PBEsol gives SnGeSb2Te5 (Cm) (+2% biaxial strain in the (010) plane) a lattice parameter a of 13.75 angstrom, a b-axis lattice constant of 6.096 angstrom, a unit cell dimension c of 9.679 angstrom, a density of 6.130 g/cm³, a mean NN distance of 2.897 angstrom and a minimum first-shell coordination distance d_min of Te of 2.817 angstrom. As measured, unstrained SnGeSb2Te5 (trigonal, P-3m1) has a density of 6.46 g/cm³ (X-ray density).
r2SCAN+D3(BJ) predicts that 1T-platinum disulfide has a lattice parameter a of 3.552 angstrom, a unit cell dimension c of 5.079 angstrom, a density of 7.756 g/cm³ and a mean NN distance of 2.387 angstrom. Experiment gives it a = 3.55 Å (CdI2 type) and a density of 7.85 g/cm³ (hexagonal, 298 K).
PBE predicts that In3Al2As5 (Cm) has a lattice parameter a of 14.04 angstrom, a b-axis lattice constant of 4.242 angstrom, a unit cell dimension c of 10.39 angstrom, a density of 4.761 g/cm³, a mean NN distance of 2.557 angstrom and a cell angle beta (conventional cell) of 119.4 deg.
PBEsol gives δ-AuSn (P63/mmc) (-3% biaxial strain in the (11-20) plane) a lattice parameter a of 4.280 angstrom, a unit cell dimension c of 5.368 angstrom, a density of 11.93 g/cm³, a mean NN distance of 2.761 angstrom, a minimum first-shell coordination distance d_min of Sn of 2.838 angstrom and a distance from tin to the furthest atom in its first coordination sphere of 2.856 angstrom. Experimentally, unstrained AuSn (NiAs type, P63/mmc) has a = 4.32 Å. Experimentally, unstrained AuSn (δ, P63/mmc) has a density of 11.7 g/cm³.
PBEsol predicts that wurtzite aluminum antimonide (-0.75% biaxial strain in the (0001) plane) has a lattice parameter a of 4.317 angstrom, a unit cell dimension c of 7.185 angstrom, a density of 4.260 g/cm³, a mean NN distance of 2.656 angstrom, a minimum first-shell coordination distance d_min of Al of 2.656 angstrom and a distance from aluminum to the furthest atom in its first coordination sphere of 2.675 angstrom. As measured, unstrained AlSb (cubic, F-43m) has a density of 4.26 g/cm³ (298 K).
PBEsol predicts that beta-NbNO has a lattice parameter a of 4.951 angstrom, a b-axis lattice constant of 5.019 angstrom, a unit cell dimension c of 5.166 angstrom, a density of 6.456 g/cm³, a mean NN distance of 2.004 angstrom and a cell angle beta (conventional cell) of 99.92 deg. Experiment gives it a = 4.97, b = 5.033, c = 5.193 Å (298 K, X-ray diffraction, on the paper's own axes).
PBEsol predicts that Hf2TiO6 (P-3m1) (at 15 GPa) has a lattice parameter a of 3.469 angstrom, a unit cell dimension c of 8.346 angstrom, a density of 9.562 g/cm³, a mean NN distance of 2.072 angstrom, a minimum first-shell coordination distance d_min of Ti of 1.987 angstrom and a distance from titanium to the furthest atom in its first coordination sphere of 2.088 angstrom.
PBEsol predicts that In2SbBi (R3m) (-1.6% biaxial strain in the (0001) plane) has a lattice parameter a of 4.607 angstrom, a unit cell dimension c of 23.19 angstrom, a density of 6.549 g/cm³, a mean NN distance of 2.833 angstrom, a minimum first-shell coordination distance d_min of Bi of 2.863 angstrom and a distance from bismuth to the furthest atom in its first coordination sphere of 2.901 angstrom.
r2SCAN predicts that In6P5As (C222) (-2.4% biaxial strain in the (001) plane) has a lattice parameter a of 5.797 angstrom, a b-axis lattice constant of 17.38 angstrom, a unit cell dimension c of 6.091 angstrom, a density of 4.972 g/cm³, a mean NN distance of 2.545 angstrom and a minimum first-shell coordination distance d_min of In of 2.539 angstrom.
PBEsol gives Hf2ZrTiO8 (Pm) (-1.5% biaxial strain in the (001) plane) a lattice parameter a of 5.620 angstrom, a b-axis lattice constant of 3.345 angstrom, a unit cell dimension c of 7.396 angstrom, a density of 7.895 g/cm³, a mean NN distance of 2.027 angstrom and a minimum first-shell coordination distance d_min of Hf of 2.046 angstrom.
PBEsol gives PtNi5Ge2Si4 (Pm) (+3% biaxial strain in the (010) plane) a lattice parameter a of 5.871 angstrom, a b-axis lattice constant of 3.161 angstrom, a unit cell dimension c of 8.114 angstrom, a density of 8.247 g/cm³, a mean NN distance of 2.373 angstrom and a minimum first-shell coordination distance d_min of Si of 2.332 angstrom.
PBE+U gives Mg16GdGa12 (I-43m) a lattice parameter a of 10.52 angstrom.
rev-vdW-DF2 gives PtPdSe2S2 (P2_1) a lattice parameter a of 5.628 angstrom, a b-axis lattice constant of 7.792 angstrom, a unit cell dimension c of 5.741 angstrom, a density of 6.907 g/cm³, a mean NN distance of 2.309 angstrom and a cell angle beta (conventional cell) of 90.09 deg.
PBEsol predicts that Sr2Sn2O5Te (I422) (at 2 GPa) (remark: doubtful) has a lattice parameter a of 5.833 angstrom, a unit cell dimension c of 9.487 angstrom, a mean NN distance of 2.318 angstrom and a mean Sn-site bond distance (CN = 5) of 2.130 angstrom.
r2SCAN gives PtCu5 (C2/m) (+1% uniaxial strain along [001]) a lattice parameter a of 10.65 angstrom, a b-axis lattice constant of 2.699 angstrom, a unit cell dimension c of 5.283 angstrom, a density of 11.58 g/cm³, a mean NN distance of 2.517 angstrom and a minimum first-shell coordination distance d_min of Pt of 2.597 angstrom.
PBE+D3(BJ) predicts that MgCdPI (P3m1) (+0.5% biaxial strain in the (0001) plane) has a lattice parameter a of 4.367 angstrom, a unit cell dimension c of 7.442 angstrom, a density of 3.980 g/cm³, a mean NN distance of 2.564 angstrom, a minimum first-shell coordination distance d_min of P of 2.408 angstrom and a distance from phosphorus to the furthest atom in its first coordination sphere of 2.523 angstrom.
PBE gives Ni5Zn4Ga (P4/m) a lattice parameter a of 6.622 angstrom, a unit cell dimension c of 2.777 angstrom, a density of 8.516 g/cm³, a mean NN distance of 2.494 angstrom, a minimum first-shell coordination distance d_min of Ni of 2.478 angstrom and a distance from nickel to the furthest atom in its first coordination sphere of 3.048 angstrom.
PBE gives MgZnO2 (Pm) (+1% biaxial strain in the (001) plane) a lattice parameter a of 5.312 angstrom, a b-axis lattice constant of 3.071 angstrom, a unit cell dimension c of 7.384 angstrom, a density of 5.033 g/cm³, a mean NN distance of 2.140 angstrom and a minimum first-shell coordination distance d_min of O of 2.121 angstrom.
r2SCAN predicts that Zr4TiN5 (R-3m) has a lattice parameter a of 3.203 angstrom, a unit cell dimension c of 39.09 angstrom, a density of 6.925 g/cm³ and a mean NN distance of 2.252 angstrom.
PBEsol predicts that Au4C3 (R-3m) has a lattice parameter a of 3.211 angstrom, a unit cell dimension c of 33.17 angstrom, a density of 13.86 g/cm³, a mean NN distance of 2.093 angstrom, a minimum first-shell coordination distance d_min of Au of 2.044 angstrom and a distance from gold to the furthest atom in its first coordination sphere of 2.269 angstrom.
PBEsol predicts that CdZnO2 (Cm) (-2% biaxial strain in the (001) plane) has a lattice parameter a of 17.21 angstrom, a b-axis lattice constant of 3.293 angstrom, a unit cell dimension c of 6.086 angstrom, a density of 6.347 g/cm³, a mean NN distance of 2.019 angstrom and a minimum first-shell coordination distance d_min of Zn of 1.952 angstrom.
PBE predicts that CrFe2V2Si3 (Ibam) has a lattice parameter a of 9.092 angstrom, a b-axis lattice constant of 9.185 angstrom and a unit cell dimension c of 4.637 angstrom.
PBEsol predicts that MgZn3S4 (P3m1) has a lattice parameter a of 3.833 angstrom, a unit cell dimension c of 12.59 angstrom, a density of 3.614 g/cm³ and a mean NN distance of 2.333 angstrom.
LDA predicts that a 2D sheet of AsSbSTe2 has a lattice parameter a of 3.974 angstrom, a mean NN distance of 2.768 angstrom, a thickness between the outermost atoms of 6.844 angstrom, a minimum first-shell coordination distance d_min of Sb of 2.655 angstrom and a distance from antimony to the furthest atom in its first coordination sphere of 2.655 angstrom.
PBE+U predicts that Ca2FeAlO5 (Ima2) has a lattice parameter a of 14.47 angstrom, a b-axis lattice constant of 5.668 angstrom and a unit cell dimension c of 5.408 angstrom. In experiments on it, a = 5.58 Å (brownmillerite, on the paper's own axes).
PBEsol gives HfZr2O6 (Immm) a lattice parameter a of 3.572 angstrom, a b-axis lattice constant of 5.052 angstrom, a unit cell dimension c of 10.71 angstrom, a density of 7.848 g/cm³, a mean NN distance of 2.180 angstrom and a minimum first-shell coordination distance d_min of O of 2.175 angstrom.
r2SCAN gives rock-salt zirconium nitride a lattice parameter a of 4.588 angstrom, a density of 7.239 g/cm³ and a mean NN distance of 2.294 angstrom. In the lab, ZrN (Fm-3m) shows a = 4.56 Å (cubic, 298 K) and a density of 7.3 g/cm³ (B1, X-ray).
PBEsol gives MoCrB8 (C2/m) (-1.6% uniaxial strain along [010]) a lattice parameter a of 7.444 angstrom, a b-axis lattice constant of 2.843 angstrom, a unit cell dimension c of 7.419 angstrom, a density of 5.011 g/cm³, a mean NN distance of 1.824 angstrom and a minimum first-shell coordination distance d_min of B of 1.736 angstrom.
PBEsol predicts that delafossite LaCuO2 has a lattice parameter a of 3.823 angstrom, a unit cell dimension c of 16.87 angstrom, a density of 5.470 g/cm³ and a mean NN distance of 1.960 angstrom. As measured, LaCuO2 (R-3m) has a = 3.833, c = 17.092 Å (delafossite).
PBEsol predicts that TiSn3O8 (Fmm2) (at 3 GPa) has a lattice parameter a of 6.234 angstrom, a b-axis lattice constant of 14.78 angstrom, a unit cell dimension c of 13.85 angstrom, a density of 2.769 g/cm³, a mean NN distance of 1.853 angstrom and a mean Ti-site bond distance (CN = 4) of 1.776 angstrom.
PBE predicts that WVO4 (P21/c) has a lattice parameter a of 5.569 angstrom, a b-axis lattice constant of 4.732 angstrom, a unit cell dimension c of 5.610 angstrom, a density of 7.503 g/cm³, a mean NN distance of 1.968 angstrom and a cell angle beta (conventional cell) of 116.5 deg.
r2SCAN+D3(BJ) gives W2Mo2S3Se5 (Cm) a lattice parameter a of 26.19 angstrom, a b-axis lattice constant of 3.250 angstrom, a unit cell dimension c of 5.630 angstrom, a density of 7.454 g/cm³, a mean NN distance of 2.455 angstrom and a cell angle beta (conventional cell) of 102.4 deg.